Ni₈IrTa₂ (space group C2/m); DFT (PBEsol); elastic Debye temperature 396.5 K
InCr₂VB₄ (space group Pmmm); r2SCAN meta-GGA; elastic Debye temperature 646.2 K
BiCd₂Ag₃O₆ (space group C2/m); DFT (PBEsol); elastic Debye temperature 227.3 K
Y8Te3Se (space group Amm2); DFT (PBEsol); elastic Debye temperature 257.3 K
ordered InP₀.₄As₀.₄Sb₀.₂ (space group C2); GFN1-xTB (tight binding); elastic Debye temperature 189.9 K
AlB2-type WB2 (space group P6/mmm); r2SCAN meta-GGA; elastic Debye temperature 571.1 K
ordered Ga₀.₅Al₀.₅P (space group C2/m); GFN1-xTB (tight binding); elastic Debye temperature 370.1 K
MoTi (space group Pmmn); r2SCAN meta-GGA; elastic Debye temperature 411.2 K
ordered ZnSn₀.₅Si₀.₅O₃ (space group R3); HISS; elastic Debye temperature 677.7 K
CoPt₃Ge₄ (space group Pm); r2SCAN meta-GGA; elastic Debye temperature 318.6 K
ZnLaSi (space group P6̄m2); DFT (PBEsol); elastic Debye temperature 378.1 K
Sn₃Ag₂Ni₂ (space group Amm2); DFT (PBEsol); elastic Debye temperature 214.6 K
TaLa₄As₂Te (space group P2/m); r2SCAN meta-GGA; elastic Debye temperature 211.6 K
BiPbPO₆ (space group P312); DFT-LDA; elastic Debye temperature 333.9 K
In₇Ti (space group Fm3̄m); HSE06 hybrid DFT (remark: doubtful); elastic Debye temperature 98.95 K
Ga₂Ru (space group P4/mmm); PET-MAD-S 1.6 (machine-learned potential); elastic Debye temperature 391.8 K; vs experimental value: Ga2Ru (orthorhombic TiSi2 type, Fddd): Debye temperature 450 K (ceramic, from elastic constants, ultrasonic pulse echo)
SnSi₇C₃Ge₅ (space group R3m); DFT (PBEsol); elastic Debye temperature 463.6 K
Zr₂B₃ (space group Cmcm); DFT (PBEsol); elastic Debye temperature 801.5 K
AlGa₅Co₆ (space group Cmmm); DFT (PBEsol); elastic Debye temperature 456.3 K
AlB2-type niobium diboride; DFT (PBEsol); elastic Debye temperature 880.5 K; vs experimental value: Debye temperature 720 K (300 K)
ordered AgInS₁.₅Te₀.₅ (space group C2); r2SCAN meta-GGA; elastic Debye temperature 188.6 K
HgMg2ZnTe4 (space group Pmm2); DFT (PBEsol); elastic Debye temperature 171.9 K
Al₂Mg₃S₆ (space group R3); DFT (PBEsol); elastic Debye temperature 339.8 K
Pt₄Zr₂HfGe₂Si₂ (space group Immm); DFT (PBEsol); elastic Debye temperature 342.9 K
TiCoRuNb (space group F4̄3m); r2SCAN meta-GGA (remark: not the ground state); elastic Debye temperature 415.1 K
Zr2Ti2Zn (space group Cmmm); DFT (PBEsol); elastic Debye temperature 303.5 K
Bi₂CoLa₄ (space group Cmmm); SevenNet-l3i5 (machine-learned potential) (remark: doubtful: it relaxed to a cell whose proportions differ from the given one's by over 8%); elastic Debye temperature 139.1 K
Sc2SbSe (space group R-3m), on the lattice of Sc2SbTe; r2SCAN meta-GGA; elastic Debye temperature 299.1 K
Pb3MgSe4 (space group I4/mmm); DFT (PBEsol); elastic Debye temperature 221.8 K
alpha-tantalum hemicarbide (space group P3̄m1); AM05; elastic Debye temperature 438.7 K
WPtGe (space group Pnma); DFT (PBEsol); elastic Debye temperature 275.2 K
BiSr₂I (space group R3̄m); r2SCAN meta-GGA; elastic Debye temperature 155.9 K